SCAN run on SnO₂(0001) slab (space group P3₂21), 10.4 Å film finished: CBM depth below vacuum = 5.55 eV [measured: SnO2 (rutile, P42/mnm): electron affinity 4.5 eV (approximate, from conduction band minimum versus vacuum)]
DFT-LDA run on alpha-GeSe (space group Pnma), 2D form, 2 layers finished: CBM depth below vacuum = 3.75 eV [measured: GeSe (Pnma): electron affinity 4.27 eV (ionisation energy less the band gap)]
GGA-PBEsol run on In2PAs (space group P3m1), (11-20) surface, 6.3 Å film finished: CBM depth below vacuum = 4.28 eV
GGA-PBE run on ordered Sc₀.₅Ga₀.₅N(11-20) slab (space group P3m1), 10.2 Å film finished: CBM depth below vacuum = 2.49 eV
DFT-LDA run on BiOBr, 2D form finished: CBM depth below vacuum = 5.22 eV
DFT-LDA run on ordered Sn₀.₂₅Ge₀.₇₅(11-20) slab (space group R3m), 4.2 Å film, hydrogen-capped finished: CBM depth below vacuum = 3.31 eV
HSE06@PBE run on rhombohedral SbI3 (space group R-3), sheet, 1 layer finished: CBM depth below vacuum = 3.68 eV
HSE03 run on BiNbLi₂O₆(11-20) slab (space group R-3), 10.4 Å film finished: CBM depth below vacuum = 6.03 eV